| formula | symmetry | system | functional | V/N [Å^3/atom] | expt. |
|---|---|---|---|---|---|
| FeNi₂Te₄ | C2/m | biaxially strained by +0.5% in the (100) plane | PET-OMat-S (machine-learned potential) | 20.3 | - |
| Cd₃ZnS₂Se₂ | P3m1 | - | Stillinger-Weber (force field) | 24.9 | - |
| WNb4 | C2/m | - | DFT-PBEsol | 17.0 | - |
| La₂Zn₂Cu | C2/m | - | HISS | 24.0 | - |
| HgO | P3221 | +1% uniaxial strain along [11-20] | PET-OMAD-S+D3(BJ) (machine-learned potential) | 15.4 | unstrained HgO (Imm2): volume = 16.13 Å³/atom (diffraction) |
| In₃Ga₃P₂As₄ | P3m1 | - | BLYP | 27.6 | - |
| CrMn₂Co | Fm3̄m | - | MEAM (force field) | 11.8 | - |
| Ni₃AuSn₂Sb | Cm | biaxially strained by +2% in the (001) plane | DFT-r2SCAN | 17.7 | - |
| Hf2SnO | Cc | - | DFT-r2SCAN | 18.2 | - |
| MgCd₂HgS₄ | I4̄2m | - | DFT-PBEsol | 24.4 | - |
| VPbO₂ | R3̄m | - | MACE-MPA-0 (machine-learned potential) | 15.0 | - |
| As₂SeOBr₂ | Pm | - | r2SCAN+D3(BJ) | 24.5 | - |
| SrMg2Ir4Si4 | I-42m | - | MS0 | 17.8 | - |
| GeSe₂ | P4₁2₁2 | - | DFT-PBEsol | 26.1 | - |
| CS2 | P42/mnm | - | HSE06+D3 | 31.0 | - |
| TeAsI | C2/m | - | PET-OMat-S+D3(BJ) (machine-learned potential) | 31.1 | - |
| WV₂S₂Se₄ | Cm | - | rev-vdW-DF2 | 19.0 | - |
| CdZn2SeTe2 | P3m1 | - | DFT-r2SCAN | 28.7 | - |
| Rb₂K₂AgAuP₂ | Pm | biaxially strained by +0.75% in the (010) plane | MACE-MPA-0 (machine-learned potential) | 30.3 | - |
| SrMg₂Hg₆ | Immm | - | DFT-r2SCAN | 24.9 | - |
| Zr₃Ni₄Ge₂Si₂ | Immm | biaxially strained by +3% in the (010) plane | DFT-PBEsol | 14.8 | - |
| Mn2NiIn3 | P4/mmm | - | MACE-MPA-0 (machine-learned potential) | 17.2 | - |
| Cs₂USe₄ | I4/mmm | - | r2SCANh | 37.7 | - |
| PbCuO2 | Cmmm | - | LDA+U | 13.1 | - |